formula & space group & functional & remark & static dielectric constant & measured \\
\hline
BaTa2O6 & P-31m & hybrid DFT (HSE06) & - & 15.4 & BaTa2O6 (phase not stated): static permittivity = 22 (film) \\
GdBiTe$_{3}$ & R3m, rhombohedral & r²SCAN+rVV10, with PBEsol's ε∞ & - & 33.4 & - \\
hexagonal La2O3 & P-3m1 & hybrid DFT (HSE06) & - & 26.4 & static permittivity = 30 (approximate) \\
Sr$_{3}$Ga$_{2}$O$_{6}$ & I4/mmm, tetragonal & hybrid DFT (HSE06) & - & 16.2 & - \\
Nd6OsO12 & R-3 & r²SCAN, with HSE06's ε∞ & - & 18.8 & - \\
CaMn2O4 & Pbcm & r²SCAN, with HSE06's ε∞ & - & 15.9 & - \\
GdBiO$_{3}$ & R$\bar{3}$, rhombohedral & r²SCAN, with HSE06's ε∞ & - & 26.7 & - \\
LaHfSbO$_{6}$ & P312, trigonal & hybrid DFT (HSE06) & - & 16.4 & - \\
Ba$_{3}$CrO$_{6}$ & Cmc2$_{1}$, orthorhombic & DFT (r2SCAN) & - & 11.2 & - \\
La2Zn2O5 & Pnma & DFT (r2SCAN) & - & 24.4 & - \\
Bi$_{14}$MoO$_{24}$ & P1, triclinic & DFT (r2SCAN) & - & 25.9 & - \\
Cd2SnO4 & Pbam & DFT (r2SCAN) & - & 13.4 & - \\
Ba$_{2}$TiSi$_{2}$O$_{8}$ & P4bm, tetragonal & DFT (r2SCAN) & - & 13.6 & static permittivity = 15 (fresnoite, tetragonal, single crystal, along a, constant stress) \\
perovskite praseodymium scandate & - & hybrid DFT (HSE06) & - & 23.3 & PrScO3 (Pnma): static permittivity = 29 (film, along b, microwave microscopy) \\
La$_{2}$O$_{2}$(O$_{2}$) & C2/m, monoclinic & DFT (r2SCAN) & - & 15.5 & - \\
strontium aluminate & P2$_{1}$/c, monoclinic & DFT (r2SCAN) & - & 9.0 & - \\
BiAuO$_{2}$ & C2/c, monoclinic & DFT (r2SCAN) & - & 12.4 & - \\
MgHfN$_{2}$ & R$\bar{3}$m, rhombohedral & DFT (r2SCAN) & - & 43.2 & - \\
α-quartz SiO2 & P3221 & DFT (r2SCAN) & - & 4.5 & static permittivity = 4.5 (hexagonal, at 1 MHz) \\
3C-silicon carbide & F$\bar{4}$3m, cubic & DFT (r2SCAN) & - & 9.8 & static permittivity = 9.72 (zincblende, low frequency) \\
olivine MnFeSiO$_{4}$ & - & r²SCAN+U, with HSE06's ε∞ & - & 8.9 & - \\
Ca2Ga2GeO7 & P21 & DFT (r2SCAN) & - & 14.1 & - \\
TiW$_{2}$O$_{8}$ & C2/m, monoclinic & DFT (r2SCAN) & relaxed again to a c axis 6% longer than its try's & 30.1 & - \\
hafnium molybdate & C2/m, monoclinic & r²SCAN+rVV10 & - & 15.3 & - \\
Mg2ZnO3 & P-3m1 & DFT (r2SCAN) & - & 13.5 & - \\
Al5C3N & P63/mmc & DFT (r2SCAN) & - & 17.4 & - \\
Ruddlesden-Popper SrLa$_{2}$Al$_{2}$O$_{7}$ & - & DFT (r2SCAN) & - & 21.8 & SrLa2Al2O7 (alloy, I4/mmm): static permittivity = 18.8 (microwave dielectric measurement) \\
Ba4HfO6 & R-3c & DFT (r2SCAN) & - & 24.7 & - \\
orthorhombic calcium zirconate & - & r²SCAN0 & - & 32.7 & static permittivity = 28 (perovskite, ceramic, approximate) \\
ordered Hf$_{0.5}$Zr$_{0.5}$O$_{2}$ & P2$_{1}$/c, monoclinic & DFT (r2SCAN) & - & 30.3 & Hf0.5Zr0.5O2 (alloy, mixed orthorhombic/tetragonal): static permittivity = 36 (298 K, 10 nm ALD film, oxygen-rich (10 s ozone dose), 1 kHz, zero bias, small-signal capacitance) \\
Bi$_{4}$Ta$_{2}$O$_{11}$ & P$\bar{1}$, triclinic & hybrid DFT (HSE06) & - & 63.3 & - \\
ordered Cd$_{0.5}$Zn$_{0.5}$Te$_{0.25}$Se$_{0.75}$ & C2, monoclinic & HSEsol & - & 9.6 & - \\